Calculated properties

* beta-Si3N4 (space group P63/m): PBE calculated VBM–CBM gap 4.31 eV; vs experimental value: Si3N4 (amorphous): band gap = 5.0 eV (298 K)
* alpha-HAlO$_{2}$, (110)-oriented surface, film 4.1 angstroms in thickness: HSE06 calculated VBM–CBM gap 5.62 eV
* LiGaS$_{2}$ (space group Pna2$_{1}$), (100)-oriented surface, film 16.4 angstroms in thickness: BLYP calculated VBM–CBM gap 2.44 eV; vs experimental value: bulk LiGaS2 (orthorhombic Pna21): band gap = 4.15 eV (single crystal, optical absorption)
* Mg$_{3}$P$_{2}$ (space group Pn-3m): PBE calculated VBM–CBM gap 1.10 eV; vs experimental value: Mg3P2 (Ia-3): band gap = 1.6 eV (approximate value)